| formula | symmetry | system | functional | result | observed |
|---|---|---|---|---|---|
| LuAl3 | P63/mmc, No. 194 | - | r2SCAN meta-GGA | unit-cell parameter a 6.087 Å; lattice parameter c 4.580 Å | - |
| NiIn2 | I4/mcm, No. 140 | - | GGA-PBEsol | unit-cell parameter a 6.332 Å; lattice parameter c 5.397 Å; calculated density 8.850 g/cc; average nearest-neighbour interatomic distance 2.700 Å; minimum nearest-neighbour distance 2.698 Å | - |
| Sn2Ge2C | Cm | In substituting for Sn (site 2 of 4), 8.33% In | r2SCAN meta-GGA | unit-cell parameter a 12.98 Å; b 3.857 Å; lattice parameter c 9.894 Å; avg. dopant–NN distance (2 neighbors) 2.307 Å; volumetric strain based on volume per atom -0.427 % | - |
| WMoSe2Te2 | P3m1, No. 156 | - | r2SCAN+rVV10 | unit-cell parameter a 3.424 Å; lattice parameter c 13.70 Å | - |
| hexagonal GST225 | P-3m1, No. 164 | - | rVV10 | unit-cell parameter a 4.351 Å; lattice parameter c 17.36 Å | a = 4.2, c = 17.2 Å (stable trigonal, electron diffraction) |
| Si6C5Ge | Pmm2, No. 25 | - | r2SCAN meta-GGA | unit-cell parameter a 3.123 Å; b 9.830 Å; lattice parameter c 4.544 Å | - |
| PtTe | R-3m, No. 166 | - | GGA-PBE | unit-cell parameter a 4.004 Å; lattice parameter c 20.51 Å | a = 3.963, c = 19.983 Å (ZrCl type, monoclinic structure described in idealised rhombohedral symmetry, hexagonal axes) |
| NbVN2 | Pmm2, No. 25 | Sb_Nb, with 12.5% antimony | r2SCAN meta-GGA | unit-cell parameter a 2.792 Å; b 2.868 Å; lattice parameter c 4.934 Å; avg. dopant–NN distance (6 neighbors) 2.307 Å; volumetric strain based on volume per atom 1.361 % | - |
| NaScSi2O6 | C2/c, No. 15 | - | GGA-PBEsol | unit-cell parameter a 9.856 Å; b 9.030 Å; lattice parameter c 5.352 Å; calculated density 3.214 g/cc; average nearest-neighbour interatomic distance 1.740 Å; conventional-cell β 107.3 degrees | a = 9.844, b = 9.044, c = 5.354 Å (X-ray diffraction, on the paper's own axes) |
| body-centered cubic columbium | - | - | GGA-PBE | unit-cell parameter a 3.305 Å; calculated density 8.547 g/cc; average nearest-neighbour interatomic distance 2.862 Å; minimum nearest-neighbour distance 2.862 Å | a = 3.301 Å (bcc, 298 K), density = 8.57 g/cm³ (bc cubic, 293 K) |
| alpha-elemental iron | - | - | GGA-PBEsol | unit-cell parameter a 2.803 Å; calculated density 8.425 g/cc; average nearest-neighbour interatomic distance 2.427 Å; minimum nearest-neighbour distance 2.427 Å | a = 2.866 Å (bcc), density = 7.87 g/cm³ (α, bcc, 298 K) |
| Ag2NiSn | P4/nmm | Cd substituting for Ag (13-fold site), 25% Cd | r2SCAN meta-GGA | unit-cell parameter a 4.322 Å; lattice parameter c 7.309 Å; avg. dopant–NN distance (13 neighbors) 2.941 Å; volumetric strain based on volume per atom 2.740 % | - |